DFT results

Task: estimate the PBEsol result for δ-Y2S3.
Answer: formation enthalpy -2.14 eV atom⁻¹
In experiments on Y2S3 (P21/m), the formation enthalpy is -1180 kJ/mol, or -2.446 eV/atom (298 K).

Task: estimate the HSE06+D3 result for stannite Cu2CdSnSe4.
Answer: formation enthalpy -0.45 eV atom⁻¹

Task: estimate the r2SCAN+D4 result for NaCl-type YSb.
Answer: formation enthalpy -1.40 eV atom⁻¹
As measured, it has a formation enthalpy of -50 kcal/mol (NaCl type).

Task: estimate the PBEsol result for CdI2-type TiCl2.
Answer: formation enthalpy -1.55 eV atom⁻¹
Experimentally, it has a formation enthalpy of -513.8 kJ/mol (298 K).

Task: estimate the MACE-MPA-0 (a learned potential that was trained on PBE), at its own relaxed structure and not DFT's result for Ni2B [No. 140].
Answer: formation enthalpy -0.29 eV atom⁻¹
When it is measured, the formation enthalpy is -63.8 kJ/mol (tetragonal, 298 K).

Q: What does r2SCAN+D3 give for Tl3VS4 [I-43m]?
A: The formation enthalpy is -0.72 eV atom⁻¹.

Q: What does r2SCANh give for PdIn [Pm-3m]?
A: The formation enthalpy is -0.65 eV atom⁻¹.
Experiment gives it a formation enthalpy of -122.8 kJ/mol (powder, 320 K, liquid-tin solution calorimetry).

Q: What does LDA give for B2 YRh?
A: The formation enthalpy is -0.83 eV atom⁻¹.
Measurements on it find a formation enthalpy of -152 kJ/mol (298 K, high temperature calorimetry).

Q: What does B3LYP give for KEuSiS4 [No. 4]?
A: The formation enthalpy is -1.42 eV atom⁻¹.

Task: estimate the PBE result for Ba2YGaTe5 [Cmc21].
Answer: formation enthalpy -1.32 eV atom⁻¹

Q: What does PBEsol give for half-Heusler TiCoSn?
A: The formation enthalpy is -0.36 eV atom⁻¹.

Task: estimate the optB88-vdW result for InBr3 [No. 12].
Answer: formation enthalpy -0.83 eV atom⁻¹
When it is measured, the formation enthalpy is -97.2 kcal/mol (298 K).

Q: What does HSE06, corrected for spin-orbit coupling give for Cu3Au-type PdAu3?
A: The formation enthalpy is -0.10 eV atom⁻¹.
Measurements on PdAu3 (alloy, Fm-3m) find a formation enthalpy of -32 kJ/mol (298 K, direct reaction calorimetry).

Task: estimate the rVV10 result for Ba3Ho2P4S16 [No. 60].
Answer: formation enthalpy -1.23 eV atom⁻¹

Task: estimate the r2SCAN+D3 result for CsCdAuS2 [Cmme].
Answer: formation enthalpy -0.88 eV atom⁻¹

Q: What does r2SCAN0 give for BaNd2Ti3O10 [P21/m] (remark: it relaxed far from the starting structure)?
A: The formation enthalpy is -3.62 eV atom⁻¹.

Q: What does optB86b-vdW give for α-TeO2 [P41212]?
A: The formation enthalpy is -1.12 eV atom⁻¹.
Measurements on it find a formation enthalpy of -77.69 kcal/mol (298 K).

Task: estimate the HSE06 result for KTP-type RbTiO(PO4).
Answer: formation enthalpy -2.73 eV atom⁻¹

Q: What does vdW-DF-cx give for Heusler Co2MnGe?
A: The formation enthalpy is -0.26 eV atom⁻¹.
Measurements on Co2MnGe (Fm-3m) find a formation enthalpy of -126.4 kJ/mol, or -0.3275 eV/atom (powder, 298 K, high-temperature direct synthesis calorimetry).

Q: What does HSE06+D3 give for vacancy-ordered double perovskite Rb2TeBr6 [No. 225]?
A: The formation enthalpy is -1.16 eV atom⁻¹.

Task: estimate the r2SCAN+D3 result for YbAgGe [No. 189].
Answer: formation enthalpy -0.59 eV atom⁻¹

Q: What does revPBE give for NaCl-type SmTe (explicit 4f valence electrons)?
A: The formation enthalpy is -1.66 eV atom⁻¹.

Q: What does PBE0 give for PbTaSe2 [P-6m2]?
A: The formation enthalpy is -0.78 eV atom⁻¹.

Task: estimate the HSEsol result for Ca3ZrSi2O9 [No. 14].
Answer: formation enthalpy -3.33 eV atom⁻¹

Q: What does vdW-DF-cx give for K2Mn(SO4)2·2H2O [P-1]?
A: The formation enthalpy is -1.53 eV atom⁻¹.
As measured, K2Mn(SO4)2(H2O)2 (phase not stated) has a formation enthalpy of -743.7 kcal/mol (298 K).

Q: What does rev-vdW-DF2 give for RuO2 [No. 205]?
A: The formation enthalpy is -1.14 eV atom⁻¹.
Measurements on RuO2 (tetragonal, P42/mnm) find a formation enthalpy of -305 kJ/mol (298 K).

Task: estimate the rev-vdW-DF2 result for Cr3Si-type Nb3Al.
Answer: formation enthalpy -0.17 eV atom⁻¹
As measured, it has a formation enthalpy of -77 kJ/mol (powder, 298 K, Knudsen effusion vapour pressure).

Q: What does MACE-MPA-0 (a learned potential that was trained on PBE), at its own relaxed structure and not DFT's give for rock-salt CaS [No. 225]?
A: The formation enthalpy is -2.15 eV atom⁻¹.
In experiments on it, the formation enthalpy is -480 kJ/mol (298 K).

Task: estimate the vdW-DF-cx result for rock-salt YS [No. 225].
Answer: formation enthalpy -2.18 eV atom⁻¹

Task: estimate the PBEsol result for C15 HfZn2 [Fd-3m].
Answer: formation enthalpy -0.24 eV atom⁻¹

Q: What does PBE+D3 give for rhombohedral perovskite CsGeI3?
A: The formation enthalpy is -0.86 eV atom⁻¹.

Task: estimate the revPBE result for BaMn2P2 [No. 139].
Answer: formation enthalpy -0.81 eV atom⁻¹